DFT results

We ran PBEsol on the Si_N defect (site 3 of 6) in ordered In₀.₅Ga₀.₅N (P3m1) (on 1 of 18 sublattice sites) and found that its lattice constant a is 3.396 Å, its lattice constant c is 16.69 Å, its mean distance from the doped site to its 4 nearest neighbours is 2.324 Å and its change in volume per atom is 4.075 %.
We ran PBEsol on the vanadium cobalt nickel silicide VCoNiSi₃ (R3m) and found that its lattice constant a is 3.778 Å, its lattice constant c is 18.75 Å, its density is 5.434 g/cm³, its mean distance to the nearest neighbour is 2.310 Å and its shortest distance between two atoms is 2.295 Å.
We ran PBEsol on the Bi_Cd defect (site 2 of 2) in ordered Cd₀.₅Hg₀.₅S (Cm) (12.5% Bi doping) and found that its lattice constant a is 15.46 Å, its lattice constant b is 4.181 Å, its lattice constant c is 7.213 Å, its mean distance from the doped site to its 4 nearest neighbours is 2.709 Å and its change in volume per atom is 2.612 %.
When Sc₃Ga₅BAl₃N₁₂ (P31m) is calculated with r2SCAN, the lattice constant a is 5.518 Å, the lattice constant c is 10.31 Å, the density is 4.540 g/cm³, the mean distance to the nearest neighbour is 1.874 Å and the mean distance from Ga to its 4 nearest neighbours is 1.974 Å.
When the gallium aluminum oxide GaAlO₃ (P1) is calculated with PBE, the lattice constant a is 3.011 Å, the lattice constant b is 5.793 Å and the lattice constant c is 6.276 Å.
We ran PBE on the Ge_Si defect in titanium silicide TiSi (Cmmm) (12.5% Ge doping) and found that its lattice constant a is 3.654 Å, its lattice constant b is 4.247 Å, its lattice constant c is 3.815 Å, its mean distance from the doped site to its 12 nearest neighbours is 2.790 Å and its change in volume per atom is 1.379 %.
We ran PBE on the tantalum carbide TaC (P6₃mc) and found that its lattice constant a is 3.430 Å and its lattice constant c is 16.58 Å.
We ran PBEsol on the Mg_Na defect in NaHF₂ (I4/mcm) (on 1 of 8 sublattice sites) and found that its lattice constant a is 5.196 Å, its lattice constant c is 6.089 Å, its mean distance from the doped site to its 8 nearest neighbours is 2.205 Å and its change in volume per atom is 3.788 %.
We ran PBEsol on TaMoGe2Si2 (C2/m) and found that its lattice constant a is 8.786 Å, its lattice constant b is 3.280 Å, its lattice constant c is 6.568 Å, its density is 9.045 g/cm³, its mean distance to the nearest neighbour is 2.680 Å and its β of the conventional cell is 111.9 °.
When enargite-type Cu₃PS₄ is calculated with PBE, the lattice constant a is 7.290 Å, the lattice constant b is 6.351 Å and the lattice constant c is 6.087 Å. In the lab, it shows a = 7.289, b = 6.334, c = 6.083 Å (single crystal, 296 K, single-crystal XRD, on the paper's own axes).
When the Li-Sn compound Li₂Sn₅ (P4/mbm) is calculated with PBEsol, the lattice constant a is 10.21 Å, the lattice constant c is 3.077 Å, the density is 6.284 g/cm³, the mean distance to the nearest neighbour is 2.993 Å and the shortest distance between two atoms is 2.940 Å. In the lab, it shows a = 10.274, c = 3.125 Å (diffraction).
When ordered CdSe₀.₅Te₀.₅ (R3m) is calculated with PBEsol, the lattice constant a is 4.450 Å, the lattice constant c is 21.80 Å, the density is 5.748 g/cm³, the mean distance to the nearest neighbour is 2.681 Å and the shortest distance between two atoms is 2.633 Å.
When the Ni-Cu-Al compound NiCuAl₂ (P4/mmm) is calculated with PBE, the lattice constant a is 2.931 Å, the lattice constant c is 5.908 Å, the density is 5.766 g/cm³, the mean distance to the nearest neighbour is 2.525 Å and the mean distance from Al to its 14 nearest neighbours is 2.714 Å.
When Zr substituting for Ta in HfTa2NbC4 (Cmmm) (25% Zr) is calculated with PBE, the lattice constant a is 6.431 Å, the lattice constant b is 9.087 Å, the lattice constant c is 3.210 Å, the mean distance from the doped site to its 6 nearest neighbours is 2.312 Å and the change in volume per atom is 1.863 %.
When Ge2CO2 (I-4m2) (under -0.5% of biaxial strain in the (001) plane (on the ordered crystal's own axes)) is calculated with PBE+D3(BJ), the lattice constant a is 3.115 Å and the lattice constant c is 12.59 Å.
We ran PBE+D3(BJ) on alpha-GaGeTe and found that its lattice constant a is 4.070 Å, its lattice constant c is 34.60 Å, its density is 5.418 g/cm³, its mean distance to the nearest neighbour is 2.521 Å and its mean spacing of the layers is 11.53 Å. Measurements on it find a = 4.048, c = 34.734 Å (alpha, trigonal layered, 300 K, powder XRD) and a density of 5.46 g/cm³ (rhombohedral, calculated from lattice parameters, X-ray).
We ran PBEsol on SrSi₆N₈ (Imm2) and found that its lattice constant a is 7.888 Å, its lattice constant b is 9.301 Å and its lattice constant c is 4.813 Å. Measurements on it find a = 7.855, b = 9.26, c = 4.801 Å (single crystal, single-crystal X-ray diffraction, on the paper's own axes).
We ran PBEsol on the cobalt copper silicide CoCuSi₂ (Pmc2₁) and found that its lattice constant a is 3.327 Å, its lattice constant b is 5.646 Å and its lattice constant c is 5.178 Å.
We ran PBE+D3(BJ) on the As_Bi defect (site 1 of 2) in bismuth selenide Bi₃Se₄ (R3̄m) (on 1 of 12 sublattice sites) and found that its lattice constant a is 4.285 Å, its lattice constant c is 36.74 Å, its mean distance from the doped site to its 6 nearest neighbours is 2.783 Å and its change in volume per atom is -1.994 %.
We ran PBE on tin-site vanadium (site 3 of 3) in ordered Sn₁.₅GeSi₀.₅N₄ (Pm) (on 1 of 9 sublattice sites) and found that its lattice constant a is 8.426 Å, its lattice constant b is 3.225 Å, its lattice constant c is 8.426 Å, its mean distance from the doped site to its 4 nearest neighbours is 1.880 Å and its change in volume per atom is -0.839 %.
When SnGeSiN₄ (Pm) is calculated with PBE, the lattice constant a is 8.049 Å, the lattice constant b is 3.151 Å and the lattice constant c is 8.161 Å.
When Ga substituting for Cd (site 2 of 2) in MgCd2Zn3O6 (P3m1) (1 in 6) is calculated with LDA, the lattice constant a is 3.293 Å, the lattice constant c is 16.07 Å, the mean distance from the doped site to its 4 nearest neighbours is 1.853 Å and the change in volume per atom is -1.406 %.
When the O_C defect in scandium tantalum carbide ScTaC₂ (R3̄m) (on 1 of 14 sublattice sites) is calculated with PBE, the lattice constant a is 3.202 Å, the lattice constant c is 15.92 Å, the mean distance from the doped site to its 6 nearest neighbours is 2.335 Å and the change in volume per atom is 0.080 %.
We ran r2SCAN on the zinc bismuth oxide ZnBi₂O₆ (Pmn2₁) and found that its lattice constant a is 7.862 Å, its lattice constant b is 5.739 Å, its lattice constant c is 5.324 Å, its density is 8.009 g/cm³, its mean distance to the nearest neighbour is 2.078 Å and its mean distance from Zn to its 6 nearest neighbours is 2.137 Å.